Q: What does hybrid DFT (HSE06) give for GaPSSe3 in P1, no. 1 ((001) in-plane biaxial strain of +1%)?
A: The calculated VBM–CBM gap is 2.61 eV.

Task: estimate the DFT (r2SCAN) result for NbTiZnIn in P4mm.
Answer: basal-plane ρe-ph at 300 K 13.19 uOhm cm, phonon-limited electrical resistivity ρc at 300 K 67.38 uOhm cm, electron-phonon coupling parameter 0.232 and electronic mean free path at T = 300 K 9.498 nm

Task: estimate the PET-OMat-S (machine-learned potential) result for GaIn4As5 in Imm2, no. 44.
Answer: polycrystalline shear modulus in the Voigt-Reuss-Hill approximation 27.07 GPa, Young's modulus E in the Hill approximation 68.82 GPa, Poisson's ratio νH in the Hill approximation 0.271, Vickers hardness predicted by an empirical model 4.088 GPa, longitudinal sound velocity vl (polycrystalline) 4.041 km/s and vt (polycrystal) 2.264 km/s

Q: What does G0W0+BSE give for TaLi7O6 in R3, no. 146 (+2.4% axial strain along [0001] at fixed cross-section)?
A: The EB of the lowest-lying direct exciton is 1.929 eV, the lowest dipole-allowed exciton energy is 5.260 eV and the BSE refractive index at 589 nm is 1.902.

Q: What does DFT (LDA) give for Ti4C in I41/amd, no. 141 (at the lattice parameters of V4C)?
A: The calculated VBM–CBM gap is 0.00 eV.

Task: estimate the PBEsol on HSE06 bands+SOC result for BS in P-3m1, no. 164.
Answer: 300 K electron mobility averaged over x, y and z 169.5 cm² V⁻¹ s⁻¹, basal-plane component of the electron mobility tensor at 300 K 205.2 cm² V⁻¹ s⁻¹, c-axis electron mobility μn (300 K) 98.08 cm² V⁻¹ s⁻¹, 300 K hole mobility μp, avg. over crystal directions 138.7 cm² V⁻¹ s⁻¹, mobility of holes parallel to the basal plane at T = 300 K 70.43 cm² V⁻¹ s⁻¹ and μh along c at 300 K 275.2 cm² V⁻¹ s⁻¹

Task: estimate the DFT (LDA) result for Ba3SrNb2O9 in P-3m1 (-1.2% biaxial strain in the (0001) plane).
Answer: V/N 14.9 Å3/atom
Experimentally, unstrained Ba3SrNb2O9 (P63/mmc) has a volume of 16.33 Å³/atom (diffraction).

Q: What does DFT (r2SCAN) give for HfTl2Br2I4 in C2/m, no. 12 (remark: without LO-TO splitting)?
A: The maximum zone-center phonon frequency (no LO-TO splitting) is 199 cm^-1.

Q: What does DFT (LDA) give for Mg2Cd2Se2TeS in P1?
A: The calculated VBM–CBM gap is 1.24 eV.

Task: estimate the DFT-PBEsol result for Mg4SeTe3 in Cmmm, no. 65.
Answer: formation energy -0.91 eV/atom

Task: estimate the LDA (VWN) result for Pt3Ag in C2/m.
Answer: DOS near EF (about ±0.4 eV) 1.131 states/eV per atom

Task: estimate the MS2 result for Zn4CuHf in P6/mmm, no. 191.
Answer: DOS near EF (about ±0.2 eV) 0.388 states/eV per atom